How well do first-principles methods describe Gd2Cl3 (C2/m)?

Volume. Experiment gives 26.74 Å³/atom (diffraction). Calculations give 28.6 Å³/atom with DFT (PBE), 26.57 Å³/atom with r2SCAN+rVV10 and 27.44 Å³/atom with DFT (r2SCAN).

Band gap. In the lab it is 0.85 eV (electrical measurements). Calculations give 0.23 eV with DFT (PBE), 1.14 eV with hybrid DFT (HSE06), 0.70 eV with DFT (r2SCAN) and 0.66 eV with r2SCAN+rVV10.

Curie-Weiss temperature. Experiment gives -166 K and -180 K. Calculations give -362 K with r2SCAN+rVV10.